Simulation summary

[r2SCAN] SrMnSbF (P4/nmm): largest atomic moment = 4.12 μB, magnetisation = 0.00 T, lead of parallel spins over the best other order = -347 meV per magnetic atom
[r²SCAN+U] UNa2F6 (P321, #150): largest atomic moment = 1.68 μB, magnetisation = 0.00 T
[r2SCAN] U5ON3 (P3m1, #156) (remark: the magnetic order is undecided): largest atomic moment = 1.73 μB, magnetisation = 0.19 T, size of the spin polarisation at Fermi level = 6 %, lead of parallel spins over the best other order = -7 meV per magnetic atom
[r²SCAN+U] Fe3O5B (Pbam, #55) (remark: the magnetic order is undecided): largest atomic moment = 3.98 μB; vs lab value: Fe3O5B (low-temperature charge-ordered ludwigite, doubled c, Pnma): ordered moment = 4 μB (for Fe, 10 K, neutron powder diffraction)
[r2SCAN] cupromolybdite (Mo2Cu3O9): largest atomic moment = 0.67 μB, magnetisation = 0.00 T, lead of parallel spins over the best other order = -13 meV per magnetic atom; vs lab value: ordered moment = 0.74 μB (for Cu, the largest of the copper sites' moments, at 1.6 K, by neutron diffraction, on a powder)
[PBE] ZnMn2 (P6/mmm, #191): largest atomic moment = 2.52 μB, magnetisation = 0.00 T, size of the spin polarisation at Fermi level = 0.0 %, lead of parallel spins over the best other order = -197 meV per magnetic atom
[r²SCAN+U] MnPbO2 (Pnma, #62): largest atomic moment = 3.95 μB, magnetisation = 0.00 T, lead of parallel spins over the best other order = -63 meV per magnetic atom
[PBE] OsNa2C2 (P-3m1, #164): largest atomic moment = 0.53 μB, magnetisation = 0.00 T, size of the spin polarisation at Fermi level = 0.0 %, lead of parallel spins over the best other order = -8 meV per magnetic atom
[r²SCAN+U] LiMnPO4 (Pnma): largest atomic moment = 4.24 μB, magnetisation = 0.00 T, lead of parallel spins over the best other order = -13 meV per magnetic atom; vs lab value: ordered moment = 4.29 μB (olivine, for Mn)
[r²SCAN+U] MnAcO3 (Imma, #74): largest atomic moment = 3.54 μB, magnetisation = 0.74 T, size of the spin polarisation at Fermi level = 100 %, lead of parallel spins over the best other order = 61 meV per magnetic atom
[r2SCAN] Os4EuSrP4 (P4/mmm, #123): largest atomic moment = 6.79 μB, magnetisation = 0.44 T, size of the spin polarisation at Fermi level = 14 %, lead of parallel spins over the best other order = 2 meV per magnetic atom
[PBE] MnNiHgO4 (Imma, #74): largest atomic moment = 2.37 μB, magnetisation = 0.14 T, size of the spin polarisation at Fermi level = 62 %, lead of parallel spins over the best other order = -87 meV per magnetic atom
[r²SCAN+rVV10] Fe5Li2S8 (P2, #3): largest atomic moment = 3.40 μB, magnetisation = 0.16 T
[r²SCAN+U] MnCs3Cl5 (I4/mcm, #140) (remark: the magnetic order is undecided): largest atomic moment = 4.31 μB, magnetisation = 0.18 T, lead of parallel spins over the best other order = 0.0 meV per magnetic atom
[r2SCAN] Ga2CoLi (Fm-3m, #225) (remark: the magnetic order is undecided): largest atomic moment = 0.50 μB, magnetisation = 0.00 T, size of the spin polarisation at Fermi level = 0.0 %, lead of parallel spins over the best other order = -3 meV per magnetic atom
[r2SCAN] FeCuBaF7 (Cc, #9): largest atomic moment = 3.95 μB, magnetisation = 0.00 T, lead of parallel spins over the best other order = -29 meV per magnetic atom
[r2SCAN] SnPt8Gd (Amm2, #38): largest atomic moment = 6.99 μB, magnetisation = 0.49 T, size of the spin polarisation at Fermi level = 0.0 %, lead of parallel spins over the best other order = -2 meV per magnetic atom
[PBE] AgCrS2 (R-3m): largest atomic moment = 2.57 μB, magnetisation = 0.00 T; vs lab value: AgCrS2 (R3m): ordered moment = 2.66 μB (for Cr, 1.5 K, neutron powder diffraction)
[r²SCAN+U] V2Cs6Br5F7 (P4/mmm, #123) (remark: the magnetic order is undecided): largest atomic moment = 1.50 μB, magnetisation = 0.09 T, lead of parallel spins over the best other order = 0.0 meV per magnetic atom
[r²SCAN+U+rVV10] LiVI3 (R3c): largest atomic moment = 2.70 μB, magnetisation = 0.24 T, lead of parallel spins over the best other order = 3 meV per magnetic atom
[r²SCAN+rVV10] GdHBr (R3m): largest atomic moment = 7.05 μB, magnetisation = 1.55 T, lead of parallel spins over the best other order = 10 meV per magnetic atom
[r²SCAN+rVV10] MnOF2·2H2O (C2/m): largest atomic moment = 2.20 μB, magnetisation = 0.00 T, lead of parallel spins over the best other order = -205 meV per magnetic atom
[r²SCAN+U] Mn2Sc2O7 (Fd-3m): largest atomic moment = 2.64 μB, magnetisation = 0.63 T
[r2SCAN] FeLaRb8 (P-3m1, #164): largest atomic moment = 3.05 μB, size of the spin polarisation at Fermi level = 3 %